DFT results

- ScAlO3 [Pna21]: DD-r²SCANH E_g^dir − E_g (DD-r2SCANH) 0.14 eV
- Li6Ag3Sn [P4/mmm], (110) surface: r²SCAN surface energy σ 0.59 J m-2
- Sb2Se5 [P21]: r²SCAN+rVV10 net magnetic moment μ 0.00 μB/atom
- 2H-MoSe2 [P63/mmc], (0001) surface: r²SCAN+D4 surface energy σ 0.17 J m-2
- Zn2Al7Zr21N33 [Cm, No. 8]: r²SCAN ΔE_f -1.68 eV atom⁻¹
- Sr2Te5Br2 [Cmcm, No. 63]: r²SCAN 633 nm reflectivity contrast between light polarizations 77 points
- ZnThN2 [P6_3/mmc, No. 194], temperature: 300: r²SCAN κ_L along the highest-κ direction at 300 K (r2SCAN, BTE) 20.89 W/(m K), direction-averaged phonon thermal conductivity of the isotopically pure crystal at 300 K from the Boltzmann transport equation with r2SCAN 20.28 W/(m K), four-phonon contribution to the total scattering rate of heat-carrying phonons at 300 K (BTE, r2SCAN) 7.1 %, thermal-conductivity-weighted median phonon mean free path at 300 K from r2SCAN BTE calculations 134.9 nm, κ_lat along the a axis at 300 K from the phonon Boltzmann equation in r2SCAN 19.39 W/(m K), lattice thermal cond. κ_latt ∥ b (T = 300 K, r2SCAN, Boltzmann eq.) 19.39 W/(m K)
- Zr2CO [C2/c, No. 15]: r²SCAN ΔE_f -1.95 eV atom⁻¹
- Na2AuP [Cmcm, No. 63]: HSE06 maximum IR mode intensity calculated with HSE06 297 km/mol per formula unit, total IR intensity per unit volume (HSE06) 12.12 km/mol per Å³, fraction of the total IR intensity in the strongest line (HSE06) 28 %, highest zone-centre vibrational wavenumber from HSE06, excluding the LO shift 347 1/cm
- tetragonal ADA (ADA): an optimally tuned hybrid (PBE-based, with a spin-orbit correction) computed energy difference ΔE_g between the smallest direct and fundamental band gaps using the optimally tuned (OT) hybrid 0.12 eV
- Al2SiC [R3m, No. 160]: r²SCAN root mean square Fermi velocity 8.25 10⁵ m/s, unscreened plasma frequency along a 7.02 eV, plasma frequency along the b axis 7.02 eV, plasma energy along the c direction 4.52 eV
- ordered WSe1.25S0.75 [R3m, No. 160]: r²SCAN+rVV10 mean atomic volume 19.7 Å3/atom
- molybdenum(VI) dichloride dioxide (MoO2Cl2) [Fmm2, No. 42]: r²SCAN+rVV10 modulus of rigidity 15 GPa, modulus of elasticity 38 GPa
- Na5Ba2Te2 [P4/nmm, No. 129], wavelength: 800, thickness: 10: r²SCAN plasma energy (minimum over polarisation directions) 0.35 eV, intermediate principal plasma energy normalized to the largest 1, width of the transparency window above the lowest plasmon 0.49 eV, spectral reflectance at 800 nm 89 %, plasmonic FOM (−Re ε/Im ε) at 800 nm 6.79, L* value 55
- copper antimony ditelluride (CuSbTe2) [C2/m, No. 12]: perturbation theory (r²SCAN) high-frequency dielectric constant used as input to AMSET 28.6
- Li5Pd2As (0 0 1) surface [P4/mmm, No. 123], alt. termination: r²SCAN surface energy σ 0.56 J m-2
- AgPtRhO4 [P2/m, No. 10], temperature: 300, mass of: Pt, mass: 48.0: Boltzmann equation in the hybrid HSE06, with Pt's mass set to 48 relative coherence contribution to the lattice thermal conductivity at 300 K (BTE, HSE06, mass of one element modified) 0.00 %, HSE06-BTE ratio of four-phonon to total scattering for heat-conducting modes at T = 300 K, with the mass of one atomic species altered 13.0 %, 50% heat accumulation mean free path Λ_50 at 300 K from the Boltzmann transport equation (HSE06, mass substitution on one element) 101.2 nm, a-axis lattice thermal conductivity at 300 K (BTE, HSE06, atomic mass of one element modified) 61.12 W/(m K), lattice thermal conductivity along the b axis at 300 K from the Boltzmann transport equation in HSE06 with the atomic mass of one element changed 87.70 W/(m K), c-axis lattice thermal conductivity κ_l at T = 300 K from Boltzmann transport with the HSE06 hybrid functional and a modified mass for one element 28.47 W/(m K)
- TaOF2 [P4/mmm, No. 123]: G0W0 from r²SCAN Fermi-level band narrowing in r2SCAN-based single-shot GW 12 %, occupied bandwidth from G₀W₀ on top of r²SCAN 0.95 eV, G0W0 quasiparticle weight at the Fermi level (r2SCAN starting point) 0.53
- zinc-blende boron nitride, spin polarization neglected: HSE06 mean atomic volume 5.8 Å3/atom [observed: BN (F-43m): volume = 5.91 Å³/atom (diffraction)]
- LiBeSb [P6_3mc, No. 186]: r²SCAN mean atomic volume 16.9 Å3/atom [observed: volume = 16.78 Å³/atom (diffraction)]
- HfPo2Te3 [Cmcm]: rev-vdW-DF2 ρ 7.76 g/cm³, N(E_F) 0.10 per eV per atom
- NdBN2 [P2_1, No. 4]: HSE06 (remark: 4f levels left out) computed minimum direct energy gap 2.84 eV
- Ho2Rh3Ge [R-3m, No. 166]: r²SCAN bulk modulus 153 GPa
- Li2BeGeS4 [Pc]: HSE06 computed energy band gap 3.84 eV